Computed values

compound & space group & system & functional & remark & result & experiment \\
\hline
CoCl2 & - & sheet & r2SCAN & - & conduction band minimum below the vacuum level 5.42 eV & - \\
VNbO4 & Pc & +0.8% biaxial strain in the (001) plane & PBEsol & - & average volume per atom 10.9 A^3/atom & - \\
NiAs-type MoN & - & +2.25% biaxial strain in the (0001) plane & PBE & - & DOS within ~0.2 eV of E$_F$ 0.487 states/eV per atom; mean Fermi speed 6.522 10⁵ m/s; E$_{strained}$ − E$_{unstrained}$ 18.99 meV per atom; mean in-plane normal stress in the tension-positive convention 13.46 GPa & - \\
Li2TaNbO6 & R3 & +3.6% uniaxial strain along [0001] & PBEsol & - & average volume per atom 10.7 A^3/atom & - \\
Pt2Ni2GeSi3 & Pm & -1.6% biaxial strain in the (010) plane & PBE & - & DOS within ~0.2 eV of E$_F$ 0.261 states/eV per atom & - \\
WTi$_2$Ge$_6$ & C222 & -3% biaxial strain in the (001) plane & r2SCAN+rVV10 & - & calculated E$_{gap}$ 0.00 eV & - \\
MgSiO$_3$ & C2/m & +1.5% biaxial strain in the (100) plane & rigid-ion Morse (force field) & - & average volume per atom 10.3 A^3/atom & unstrained MgSiO3 (Pbca): volume = 10.42 Å³/atom (diffraction) \\
BaSnN2C2S2Cl2 & Pm & -0.8% biaxial strain in the (001) plane & PBE & - & calculated E$_{gap}$ 2.50 eV & - \\
Ti$_7$C$_3$N$_4$ & R3m & -1.5% biaxial strain in the (11-20) plane & r2SCAN & - & lattice parameter a 2.993 Å; lattice constant c 51.10 Å; mass density 5.306 g/cc; average nearest-neighbor distance 2.096 Å; shortest Ti nearest-neighbour distance 2.086 Å; longest Ti bond length in the first coordination shell 2.160 Å & - \\
Zr$_3$Si$_3$P$_8$ & P-6 & at 10 GPa & PBE & - & DOS within ~0.4 eV of E$_F$ 0.389 states/eV per atom & - \\
HfTiCrN$_3$ & I4mm & - & MACE-MPA-0 (machine-learned potential) & - & average volume per atom 10.2 A^3/atom & - \\
V9Co3InGa3 & Pm & - & PBE & - & lattice parameter a 4.772 Å; unit-cell edge length b 4.689 Å; lattice constant c 9.589 Å; conventional unit cell angle β 90.10 ° & - \\
CuAl & P-6m2 & - & LDA & - & average volume per atom 12.8 A^3/atom & CuAl (C2/m): volume = 14.03 Å³/atom (diffraction) \\
MnVP & P4/nmm & - & revTPSS & doubtful & calculated E$_{gap}$ 0.00 eV & - \\
GaV$_3$Ta$_3$Ge & R3 & at 20 GPa & PBEsol & - & average volume per atom 13.8 A^3/atom & - \\
ZrCl$_4$ & P2/c & +1.2% shear strain between [001] and [010] & PBE+D3(BJ) & doubtful & orientationally averaged effective hole mass (harmonic average) 1.815 m_e & - \\